crystal & symmetry & theory & remark & formation enthalpy [eV atom⁻¹] & experiment \\
\hline
S$_{5}$SeTi$_{3}$ & R3 & r²SCAN & doubtful: it includes the strain energy of another functional's geometry & -1.5 & - \\
Ba$_{4}$PPt & P2/m & HSE & - & -0.8 & - \\
tungsten triselenide (WSe$_{3}$) & Im-3 & r²SCAN & - & -0.2 & - \\
LaGaO3 & P63/mmc & SevenNet-0 (machine-learned potential) & - & -2.6 & - \\
Cs2P2SO5 & Imm2 & HSE & - & -2.0 & - \\
YRuSi & P4/nmm & HSE & - & -1.0 & - \\
Ga$_{4}$O$_{10}$Pb$_{3}$Sr & P1 & SevenNet-0 (machine-learned potential) & - & -1.7 & - \\
P$_{3}$Si$_{2}$Sn & P1 & rVV10 & - & -0.1 & - \\
Pb$_{3}$Se$_{4}$Sn & R-3m & r²SCAN & - & -0.6 & - \\
STe$_{4}$Zn$_{5}$ & I-4 & r2SCAN+rVV10 & - & -0.6 & - \\
Ca$_{2}$Se$_{5}$Zn$_{3}$ & R3m & rSCAN & doubtful: it includes the strain energy of another functional's geometry & -1.2 & - \\
GaIn$_{3}$Se$_{4}$ & Cmcm & mBEEF & doubtful: it includes the strain energy of another functional's geometry & -0.5 & - \\
zinc gallium oxide (ZnGa$_{2}$O$_{4}$) & Cmcm & HSE & - & -1.7 & - \\
Sc3CuGa2AlGe2 & Amm2 & GGA-PBEsol & - & -0.7 & - \\
Cu2CdSiSTeSe2 & Cm & PET-OMat-S (machine-learned potential) & - & -0.4 & - \\
CuGaZr$_{4}$ & I422 & HSE & doubtful: it includes the strain energy of another functional's geometry & -0.3 & - \\
KCO$_{2}$H & Cmcm & SevenNet-0 (machine-learned potential) & - & -1.4 & formation enthalpy = -679.7 kJ/mol, or -1.409 eV/atom (298.15 K, critically evaluated thermochemical data) \\
Hf2MnAu & P4/mmm & GGA-PBEsol & - & -0.4 & - \\
Al$_{5}$Ir$_{4}$Rh & P4/m & LDA & doubtful: it includes the strain energy of another functional's geometry & -1.0 & - \\
NbNi$_{2}$Zn & P4/mmm & LDA & - & -0.3 & - \\
BeCd$_{2}$O$_{3}$ & Imm2 & r²SCAN & - & -1.7 & - \\
VTaP2 & Imm2 & GGA-PBEsol & - & -1.0 & - \\
W3VSi2C6 & P3m1 & MACE-MPA-0 (machine-learned potential) & - & 0.2 & - \\
GeHf$_{4}$InN$_{2}$ & P-6m2 & HSE & - & -1.1 & - \\